Computed values

monoclinic ordered NaCl₀.₆Br₀.₄(100) slab in C2/m, monoclinic, 18.2 Å thick film
functional: HSE06@PBE
calculated E_gap: 5.66 eV

monoclinic Al3 Ga1 N6 Sc2(100) slab in C2/m, monoclinic, 13.6 Å thick film
functional: HSE03
CBM depth below vacuum: 2.72 eV

monoclinic ordered Sn₀.₅Ge₀.₅Se₀.₅Te₀.₂₅S₀.₂₅ in Pm, monoclinic
functional: LDA
heat of formation: -0.28 eV/atom

tetragonal ordered Mg₀.₅Zn₀.₅O(001) slab in I4₁/amd, tetragonal, 6.5 Å thick film
functional: LDA
remark: doubtful: it includes the strain energy of another functional's geometry
surface energy σ: 1.10 J m⁻²

monoclinic Bi1 Sb1 Se1 Te2 in C2/m, monoclinic, isolated sheet, N = 2 layers
functional: rev-vdW-DF2
ionization potential: 5.16 eV

hexagonal Hf1 Rh1 Si1 in P-62m, hexagonal
functional: PET-MAD-S 1.6 (machine-learned potential)
K0: 181 GPa

orthorhombic ordered Cd₀.₅Mg₀.₅S₀.₇₅Se₀.₂₅ in Pmm2, orthorhombic, Bi at the Mg position (BiMg) (next to 4 S), Bi doping level: 25%
functional: PBEsol+D3(BJ)
calculated energy gap between occupied and unoccupied states: 0.000 eV

tetragonal Al2 Cl1 F5 in I4/mmm, tetragonal
functional: SevenNet-l3i5 (machine-learned potential)
remark: doubtful: the cell and its end members may not have kept one structure
mixing enthalpy with respect to Pm-3m AlF₃ and Pm-3m AlCl₃: 84.45 meV atom⁻¹

cubic In1 Na1 in Pm-3m, cubic
functional: LAK
D(E) averaged from about 0.4 eV below to about 0.4 eV above EF: 0.454 states/eV per atom

rhombohedral As2 Hg1 K4 in R-3m, rhombohedral
functional: r²SCAN
volume per atom: 38.1 A^3/atom
measured: volume = 37.93 Å³/atom (diffraction)

CoV2O6 in C2/m, neutral V vacancy, 27-atom cell
functional: GGA-PBEsol
average outward displacement of the defect's nearest neighbors: 0.241 Å
maximum displacement of a host atom from its unrelaxed position: 0.640 Å

LuYOsAg in F-43m, (110) surface, 9.7 Å film
functional: GGA-PBEsol
surface energy σ: 1.42 J m⁻²

cubic tungstic oxide in Pm-3m, cubic
functional: GGA-PBEsol
cell length a: 3.808 Å
measured: a = 3.772 Å (powder)

tetragonal Co1 Si2 Ti1 Zr1(100) slab in I-4m2, tetragonal, 7.6 Å thick film
functional: r²SCAN
remark: doubtful
work function Φ: 4.04 eV

bcc elemental iron(111) slab in Im-3m, cubic, 12.2 Å thick film
functional: PW91
work function Φ: 3.45 eV
measured: work function = 4.81 eV ((111) face)

R-Nb2O5 in C2/m
functional: GGA-PBEsol
shortest nearest-neighbor distance: 1.789 Å

orthorhombic Hf1 N5 Ti2 V2 in Immm, orthorhombic
functional: GGA-PBEsol
heat of formation: -1.63 eV/atom

SnPb3Se2Te2 in I4/mmm
functional: MS2
remark: doubtful: it includes the strain energy of another functional's geometry
mixing enthalpy with respect to P4/mmm Pb₂SeTe and P4/mmm Sn₂SeTe: -3.145 meV atom⁻¹

B2 YIr in Pm-3m, (110) surface, 9.6 Å film
functional: GGA-PBEsol
surface energy σ: 1.57 J m⁻²

trigonal Al1 Ga1 N1 P1(11-20) slab in P3m1, trigonal, 3.5 Å thick film
functional: GGA-PBEsol
⟨dNN⟩: 1.919 Å
film thickness (nucleus to nucleus): 2.778 Å
shortest nearest-neighbor distance: 1.775 Å

trigonal Rh3 Si2(0001) slab in P-3m1, trigonal, 15.1 Å thick film
functional: GGA-PBEsol
surface energy σ: 1.94 J m⁻²

tetragonal Ge2 Mg1 Y2 in P4/mbm, tetragonal
functional: GGA-PBE
heat of formation: -0.78 eV/atom

rhombohedral rubidium hexafluoroarsenate(V) in R-3, rhombohedral, neutral F-site vacancy (VF), cell size N_atoms = 24
functional: GGA-PBEsol
net spin magnetization integrated over the cell: 1 Bohr magnetons
maximum local spin moment: 0.123 Bohr magnetons

monoclinic Al4 As6 Ga1 In1 in P2, monoclinic, S at the As position (SAs) (next to 4 Al), on 1 of 12 sublattice sites
functional: r²SCAN
substitution energy E_sub: 0.47 eV

HfTaSi4 in C2/m
functional: MACE-MPA-0 (machine-learned potential)
heat of formation: -0.46 eV/atom

cubic manganese monogermanide(001) slab in P2₁3, cubic, 9.4 Å thick film
functional: GGA-PBEsol
magnetic moment per atom: 0.98 μB/atom

trigonal C5 Ge1 Si6 in P31m, trigonal, neutral C-site vacancy (VC) (site 1 of 2), 36-site supercell, all Δμ = 0 relative to the elemental phases
functional: r²SCAN
E_f: 4.51 eV

tetragonal silicon ditelluride(110) slab in I-42d, tetragonal, 6.7 Å thick film
functional: GGA-PBE
CBM depth below vacuum: 4.10 eV

BaSrCuO3 in Pmmn, (100) surface, 7.4 Å film
functional: SevenNet-l3i5 (machine-learned potential)
surface energy σ: 0.92 J m⁻²

hexagonal Mo2 S8 Ti1 W1 in P-6m2, hexagonal, neutral interstitial H (Hᵢ), 36-site supercell, all Δμ = 0 relative to the elemental phases
functional: MACE-MPA-0 (machine-learned potential)
remark: doubtful: it includes the strain energy of another functional's geometry
E_f: 0.93 eV

tetragonal indium monoantimonide in P4/mmm, tetragonal
functional: r²SCAN
remark: doubtful: the cell and its end members may not have kept one structure
ΔE_mix vs. I4/mmm In and I4/mmm Sb: -57.31 meV atom⁻¹

Li2AsPSe4 in Cm
functional: r²SCAN
volume per atom: 21.5 A^3/atom